r2SCAN gives AgYBaSe3 (space group Cmcm) a calculated band gap of 1.7 eV. PBEsol predicts that Ni47VGe16 (space group I4/mmm) has a formation energy of -0.3 eV/atom. r2SCAN predicts that La2Ir2In (space group C2/c) has an energy of the cheapest swap of two unlike atoms of 1.41 eV. r2SCAN predicts that La3Fe5O12 (space group Ia-3d) has a magnetic moment of 0.2 μB/atom. r2SCAN predicts that ordered LiMg0.5Hg0.5 (space group F-43m) has a volume of 18 Å³/atom. r2SCAN gives CdPtSc(130) surface (space group Cmcm) a surface energy of 1.1 J/m2. r2SCAN gives Al9Ni2Y3(130) surface (space group Immm) (no spin) (remark: perhaps lowered by a distortion) a surface energy of 1.4 J/m2. r²SCAN+rVV10 predicts that Ti4NaTe8 (space group R-3m) has a shear modulus of 15 GPa and a Young's modulus of 38 GPa. LDA predicts that CuPr3Si2 (space group Pnma) (compare: elements) (remark: 4f moments left out) has a largest moment on an atom in LDA of 0.00 μB. r²SCAN+rVV10 predicts that a neutral Se vacancy in Ga4GeSb2Se (space group I-42m) has a change of the net moment by a vacancy of 0.00 μB. the study of doping limits (r²SCAN+rVV10, against HSE06's band edges) gives cubic BaF2 (space group Fm-3m) a n-type doping limit below the conduction-band bottom of 0.61 eV and a p-type doping limit above the valence-band top of 0.16 eV. r2SCAN predicts that CoNdAsH(101) surface (space group P4/nmm) has a work function of 4.1 eV. r²SCAN+U gives Ta2Ni2Mg2O9(01-11) surface (space group P-3c1) a surface energy of 1.3 J/m2. r2SCAN gives AlTaTi2C2(10-10) surface (space group P63/mmc) a surface energy of 2.1 J/m2. the study of adsorption in HSE06 (starting from r²SCAN+rVV10's structures) gives ordered InAs0.875P0.125(110) surface (space group F-43m) (remark: on one of two sides that nearly tie) an adsorption energy of O by HSE06 of 1.02 eV, an adsorption energy of S by HSE06 of 0.35 eV and an adsorption energy of O less that of S by HSE06 of 0.67 eV. PBEsol gives AlB2-type Ni2Th(10-12) surface (no spin) a surface energy of 1.7 J/m2. HSEsol predicts that Ga3In28AsO48 (space group P-1) has a density of 7.14 g/cm³ and an energy above competing phases of 34 meV/atom. r2SCAN predicts that LaNiSi2 (space group Cmcm) has a magnetic moment of 0.0 μB/atom. r²SCANh gives ZnK4As2 (space group R-3m) a calculated band gap of 1.5 eV. rev-vdW-DF2 gives RhNdCl (space group R-3m) an exfoliation energy of 13.8 meV/Å². r2SCAN gives RbB6(111) surface (space group Pm-3m) a work function of 3.7 eV. r²SCAN+U, scaled to measurement gives GaZn3AgS5 (space group P1) an energy of Mn²⁺'s emission from r2SCAN+U of 2.16 eV. r2SCAN gives Cu2KS3 (space group P21/c) a magnetic moment of 0.0 μB/atom. r²SCANh predicts that RuGa15Zn8O32 (space group R-3m) (remark: the magnetic order is undecided) has a largest atomic moment of 0.67 μB and a magnetisation of 0.02 T. an estimate of Ce³⁺'s light (r²SCAN+U ΔSCF and a learned potential's force constants, scaled to measurement) predicts that Ba2YB2O6Cl (space group P21/m) has an estimated energy of Ce³⁺'s 5d-4f emission of 3.08 eV. HSE06 gives HfNbN3 (space group Pnma) a magnetic moment of 0.0 μB/atom. r2SCAN gives the (210) surface of Au2Al (space group Pnma) a work function of 4.8 eV. r²SCAN+rVV10 predicts that AuPd2Te6 (space group P-31m) has a bulk modulus of 65 GPa. r²SCAN+rVV10 predicts that Al in an interstitial position in ordered Hg0.2Cd0.8Te (space group R3m) has a volume that one added Al atom takes up of 25.2 Å³ and a change of the cell's net moment with one Al atom added of 0.00 μB. r²SCAN, harmonic gives CoV3Hf2 (space group R-3m) a lowest optical phonon at Γ (negative if imaginary) by r2SCAN of 102 cm⁻¹, a highest phonon at Γ without the LO shift by r2SCAN of 328 cm⁻¹, a lowest phonon among the waves that double the cell (negative if imaginary) by r2SCAN of 79 cm⁻¹, a most imaginary phonon (negative, or 0 if there is none) by r2SCAN of 0 cm⁻¹, a top of the phonon spectrum by r2SCAN of 331 cm⁻¹ and a mean phonon frequency by r2SCAN of 182 cm⁻¹. RPBE predicts that Heusler SnFeCo2(110) surface has an adsorption energy of H by RPBE of -0.56 eV, an adsorption energy of OH by RPBE of -0.26 eV and an adsorption energy of H less that of OH by RPBE of -0.30 eV. HSE06 predicts that FeLaCaO4 (space group I4mm) has a calculated least direct gap of 3.74 eV, a density of 5.47 g/cm³ and an energy above competing phases of 54 meV/atom.